{"formula": "TiBrCl", "sg": "Cm, no. 8", "xc": "SCAN", "remark": "doubtful: it includes the strain energy of another functional's geometry", "formation energy per atom [eV per atom]": -1.59}
{"formula": "Cu₂NiMo", "sg": "P4mm, no. 99", "case": "(110) surface plane, 3.7 Å slab", "xc": "PBEsol", "computed band gap [eV]": 0.00}
{"formula": "In₂Mg₄N", "sg": "I4₁/amd, no. 141", "xc": "MACE-MPA-0 (machine-learned potential)", "bulk modulus [GPa]": 59}
{"formula": "Au₂SmSi₂", "sg": "I4/mmm, no. 139", "xc": "PBEsol", "cell parameter a [angstrom]": 4.283, "unit cell dimension c [angstrom]": 10.13, "experimental value": "a = 4.26, c = 10.17 Å (ThCr2Si2 type, X-ray powder diffraction)"}
{"formula": "Cu₈Pd", "sg": "I4/mmm, no. 139", "case": "(100) surface plane, 7.6 Å slab", "xc": "HISS", "remark": "doubtful: it includes the strain energy of another functional's geometry", "surface energy σ [J/m²]": 1.53}
{"formula": "ReCs₂FBr₅", "sg": "I4mm, no. 107", "case": "neutral Vac_{Br} (site 1 of 2), 36-atom supercell, elemental reference states", "xc": "MACE-MPA-0 (machine-learned potential)", "remark": "not the ground state", "formation energy E_f [eV]": 2.22}
{"formula": "AlSeI", "sg": "C2/m, no. 12", "case": "Bi_{Se}, 1 in every 12 substituted", "xc": "r²SCAN+D3(BJ)", "cell parameter a [angstrom]": 15.06, "cell length b [angstrom]": 3.943, "unit cell dimension c [angstrom]": 7.161, "mean dopant-site bond length (CN = 3) [angstrom]": 2.806, "volume change per atom [%]": 1.502}
{"formula": "vanadium(IV) oxide(R)", "case": "(110) surface plane, 12.8 Å slab", "xc": "vdW-DF2", "workfunction [eV]": 5.68, "experimental value": "VO2 (P21/c): work function 4.81 eV"}
{"formula": "MgBa₂Ge₂O₇", "sg": "P-42₁m, no. 113", "xc": "r2SCAN", "computed band gap [eV]": 4.35}
{"formula": "Zn₁₂Nb₃Ta", "sg": "P-6m2, no. 187", "xc": "SevenNet-l3i5 (machine-learned potential)", "formation energy per atom [eV per atom]": 0.00}
{"formula": "Ga₈As₃Sb₅", "sg": "Amm2, no. 38", "case": "Se_{Sb} (site 3 of 4), 1 in every 10 substituted", "xc": "optB86b-vdW", "remark": "doubtful: it includes the strain energy of another functional's geometry", "substitution energy [eV]": -0.32}
{"formula": "WCdBa₂O₆", "sg": "I4/m, no. 87", "xc": "HSE06", "computed largest energy gap near the Fermi level [eV]": 4.696, "computed HOMO-LUMO gap [eV]": 4.696}
{"formula": "orthorhombic lanthanum ytterbium oxide", "sg": "Pnma, no. 62", "case": "neutral Liᵢ, cell size N_atoms = 40", "xc": "PBEsol", "maximum host-atom displacement Δr_max [angstrom]": 0.308}
{"formula": "Bi₂SSeI₂", "sg": "Pm, no. 6", "case": "freestanding sheet, 3L", "xc": "rVV10", "computed smallest direct gap [eV]": 1.389}
{"formula": "diantimony trisulfide", "sg": "P2₁/c, no. 14", "xc": "r²SCAN+D3(BJ)", "atomic volume [Å3/atom]": 26.1, "experimental value": "Sb2S3 (Pnma): volume 24.38 Å³/atom (293 K, diffraction)"}
{"formula": "Pd6Ag2B", "sg": "Fm-3m", "case": "(111) surface, 13.9 Å film", "xc": "PBEsol", "surface energy σ [J/m²]": 1.42}
{"formula": "HgTeCl", "sg": "P-1, no. 2", "case": "freestanding sheet, 4L", "xc": "PBEsol+D3(BJ)", "computed smallest direct gap [eV]": 0.782}
{"formula": "SnTi₂Ba₃O₉", "sg": "P-3m1, no. 164", "case": "neutral Vac_{Ti}, 30-atom supercell, elemental reference states", "xc": "SevenNet-l3i5 (machine-learned potential)", "formation energy E_f [eV]": 13.78}
{"formula": "V₂Ta₃C₅", "sg": "C2/m, no. 12", "case": "Ge_{C} (next to 3 Ta and 3 V), 1 in every 15 substituted", "xc": "PBEsol", "substitution energy [eV]": 2.63}
{"formula": "PtLaBN", "sg": "P4/nmm, no. 129", "case": "(100) surface plane, 3.8 Å slab", "xc": "r²SCAN+SOC", "remark": "doubtful: it includes the strain energy of another functional's geometry", "surface energy σ [J/m²]": 1.45}
{"formula": "VCa₂N₃", "sg": "Cmc2₁, no. 36", "case": "neutral Va_{N} (5-fold site), 36-atom supercell, elemental reference states", "xc": "r²SCAN+rVV10", "remark": "doubtful: it includes the strain energy of another functional's geometry", "formation energy E_f [eV]": 3.63}
{"formula": "AgAu3Sn", "sg": "C2/c", "case": "(010) surface, 14.8 Å film", "xc": "r2SCAN", "remark": "doubtful: it includes the strain energy of another functional's geometry", "surface energy σ [J/m²]": 0.90}
{"formula": "AlGa₇N₆P₂", "sg": "P3m1, no. 156", "case": "neutral Alᵢ, cell size N_atoms = 48", "xc": "HSE06", "electronic DOS in a window of about ±0.4 eV centered on the Fermi energy [states/eV per atom]": 0.060}
{"formula": "CrMo₈", "sg": "I4/mmm, no. 139", "case": "(110) surface plane, 13.1 Å slab", "xc": "r2SCAN", "workfunction [eV]": 4.65}
{"formula": "CoAuF₆", "sg": "P-1, no. 2", "case": "freestanding sheet, layer number N = 1", "xc": "PBEsol+SOC", "net spin moment [μB/atom]": 0.50}
{"formula": "Zn₃CaF₈", "sg": "Cm, no. 8", "case": "neutral Fᵢ, cell size N_atoms = 36", "xc": "r2SCAN", "remark": "doubtful", "total magnetic moment per cell [μB]": 1}
{"formula": "InPtMg", "sg": "F-43m, no. 216", "case": "(110) surface plane, 8.9 Å slab", "xc": "HSE06", "workfunction [eV]": 4.01}
{"formula": "RhMnSi", "sg": "Pnma, no. 62", "case": "Au_{Rh}, 1 in every 8 substituted", "xc": "LDA", "electronic DOS in a window of about ±0.4 eV centered on the Fermi energy [states/eV per atom]": 0.586, "spin polarisation near the Fermi level [%]": -34.34, "total magnetic moment per cell [μB]": 27.06, "max. atomic spin moment m_s [μB]": 3.338}
{"formula": "hexagonal Laves phase ReBe₂", "xc": "PBEsol+SOC", "remark": "doubtful: it includes the strain energy of another functional's geometry", "formation energy per atom [eV per atom]": -0.36}
{"formula": "TiHf₂S₄Se₂", "sg": "C2/m, no. 12", "case": "freestanding sheet, layer number N = 1", "xc": "r²SCAN+D3(BJ)", "formation energy per atom [eV per atom]": -1.60}
{"formula": "Pb3Sn2S4Se", "sg": "I4mm", "case": "(100) surface, 6.2 Å film", "xc": "HSE06", "remark": "doubtful: the cells may differ in a second way, such as a distortion that only some of them made, so their differences needn't come from the stated change", "computed band gap [eV]": 0.71}
{"formula": "NiNbTe₅", "sg": "Cmcm, no. 63", "case": "freestanding sheet, 2L", "xc": "rVV10", "cleaving energy [J/m²]": 0.47}